Experimentally, NaAlSiO4 (nepheline, P63) has a formation enthalpy of -2092.8 kJ/mol (298 K).
Q: What does GGA-PBEsol give for NaAlSiO4 (space group I-4) (I-4 order with 33% unlike pairs)?
A: The E_form is -2.7 eV/atom.

Task: estimate the SevenNet-0 (machine-learned potential) result for intermetallic Nb₄FeIr₃ (space group I4/mmm).
Answer: B0 208 GPa

Q: What does optB88-vdW give for ReMo₂PtTe₈ (rhenium molybdenum platinum telluride) (space group P2/m)?
A: The DOS near EF (about ±0.4 eV) is 0.923 states/eV per atom.

Task: estimate the PBEsol+U result for CsLuZnF₆ (cesium lutetium zinc fluoride) (space group P312) (on the lattice of CsScZnF6).
Answer: theoretical lowest direct bandgap 5.542 eV

Q: What does DFT-LDA give for Ca₂FeBiO₆ (calcium iron bismuth oxide) (space group C2/m) (remark: not the ground state; doubtful)?
A: The volume is 12 Å³ per atom.

Task: estimate the GGA-PBEsol result for Ag2CuInS4 (space group I-42m) (+0.8% biaxial strain in the (001) plane).
Answer: volume 21 Å³ per atom

Task: estimate the GGA-PBEsol result for Mg₂AgGaSeO₃ (space group Cm).
Answer: lowest Γ-point phonon frequency excluding acoustic modes (imaginary reported as negative) 73.96 1/cm

When SiC (F-43m) is measured, the smallest direct gap is 6.0 eV (3C, 298 K).
Task: estimate the GW (G₀W₀@r²SCAN) result for 3C-SiC.
Answer: theoretical lowest direct bandgap 5.867 eV

Task: estimate the r²SCAN+D3(BJ) result for PtZr₂S₃Se₃ (space group R3) (on the lattice of HfZr2S3Se3).
Answer: average nearest-neighbor distance ⟨dNN⟩ 2.506 Å and average of the 6 shortest interatomic distances from the Pt site 2.498 Å

Q: What does SevenNet-l3i5 (machine-learned potential) give for intermetallic MoIrNi (space group P2₁/m) (remark: doubtful: it relaxed to a cell whose proportions differ from the given one's by over 8%)?
A: The E_form is -0.2 eV/atom.

Task: estimate the PET-OMat-S (machine-learned potential) result for BaRu₂SiP (space group I4mm).
Answer: volume 21 Å³ per atom

Q: What does SevenNet-0 (machine-learned potential) give for Sn₃Sb (tin antimonide) (space group I4̄2d)?
A: The E_form is 0.0 eV/atom.

As measured, MnS (wurtzite, P63mc) has an ordered moment of 5 μB (for Mn).
Q: What does GGA-PBEsol give for rambergite (MnS) (spins up-down-up-down)?
A: The highest spin moment of any atom is 4.135 μ_B and the E − E(FM start) is -219.6 meV per Mn atom.

Task: estimate the TASK result for GdAgOSe (space group P4/nmm).
Answer: electron band mass 0.31 m_e

Q: What does MACE-MPA-0 (machine-learned potential) give for Fe2Ni9As (space group P4/mmm) (remark: without LO-TO splitting)?
A: The top zone-centre optical mode is 264 1/cm.

Task: estimate the AM05 result for TlCoCl3 (space group P63/mmc) (spins parallel).
Answer: net magnetic moment μ 0.6 μB per atom

Q: What does DFT-LDA give for TiVPb₂S₈ (titanium vanadium lead sulfide) (space group P3̄m1)?
A: The theoretical E_gap is 0.0 eV.

Task: estimate the RPA@r²SCAN result for Co₂N (cobalt nitride) (space group P3̄1m).
Answer: energy per atom referenced to the Pnnm structure 12.78 meV/atom

Q: What does PET-OMat-S (machine-learned potential) give for VWB₂ (vanadium tungsten boride) (space group Amm2)?
A: The B0 is 295 GPa.

Q: What does HISS give for intermetallic TaW₃Cu₂ (space group Cmmm) (-3% uniaxial strain along [010])?
A: The theoretical E_gap is 0.0 eV.

Q: What does TASK give for MoS₃ (molybdenum sulfide) (space group Imma)?
A: The DOS near EF (about ±0.2 eV) is 0.630 states/eV per atom.

Q: What does PET-MAD-S 1.6+D3(BJ) (machine-learned potential) give for Ba₄SbTe₂Cl (space group I4/mmm)?
A: The elastic modulus C44 is 12.11 GPa, the Poisson's ratio (Voigt–Reuss–Hill average) is 0.238, the polycrystalline P-wave velocity is 3.341 km/s, the S-wave velocity of the polycrystalline material is 1.958 km/s and the Debye temperature from elastic constants is 186.6 K.

Q: What does optB88-vdW give for δ′-NbN (+2.25% shear strain between [0001] and [1-100])?
A: The DOS near EF (about ±0.2 eV) is 0.209 states/eV per atom, the average band velocity magnitude at EF is 4.337 10⁵ m/s, the strain energy per atom is 3.365 meV/atom and the shear stress σs is 4.447 GPa.

Q: What does TPSS give for NbMo (space group Pm-3m) (remark: doubtful: it includes the strain energy of another functional's geometry)?
A: The energy per atom referenced to the Imm2 structure is -29.47 meV/atom.

Q: What does r²SCAN+rVV10 give for TaNbN2 (space group P-3m1)?
A: The theoretical E_gap is 0.0 eV.

Q: What does LAK give for L21 NbCo₂Al?
A: The theoretical E_gap is 0.0 eV.

As measured, Cu2SiS3 (Cc) has a band gap of 2.56 eV (powder).
Task: estimate the HSE result for monoclinic Cu2SiS3 (space group Cc).
Answer: theoretical lowest direct bandgap 2.519 eV and harmonic average of the effective mass of holes over crystal directions 0.760 m_e

Task: estimate the r²SCAN+rVV10 result for Zr₃TiS₈ (zirconium titanium sulfide) (space group Cmmm) (remark: doubtful: it includes the strain energy of another functional's geometry).
Answer: E_form -1.7 eV/atom

Q: What does r²SCAN+rVV10 give for Pt2Ni9Ge (space group P4/mmm)?
A: The net magnetic moment μ is 0.5 μB per atom.

Task: estimate the r²SCAN+D3(BJ) result for C6H3I2NTe3 (space group P-1).
Answer: ρ 4.101 g/cm³, average nearest-neighbor distance ⟨dNN⟩ 1.539 Å, length of lattice vector a 7.525 Å, unit cell dimension b 9.061 Å, length of lattice vector c 9.644 Å and mean first-shell distance at the Te site 1.979 Å

Task: estimate the PET-OMat-S (machine-learned potential) result for HfTi₂Si₃ (hafnium titanium silicide) (space group C2/c).
Answer: lowest Γ-point phonon frequency excluding acoustic modes (imaginary reported as negative) 117.3 1/cm

Task: estimate the GGA-PBEsol result for CaCu₂O₃ (calcium copper oxide) (space group Pmmn) (-1% biaxial strain in the (001) plane).
Answer: DOS near EF (about ±0.4 eV) 0.278 states/eV per atom, strain energy per atom 1.292 meV/atom and direction-averaged in-plane stress σip (positive for tension) -1.777 GPa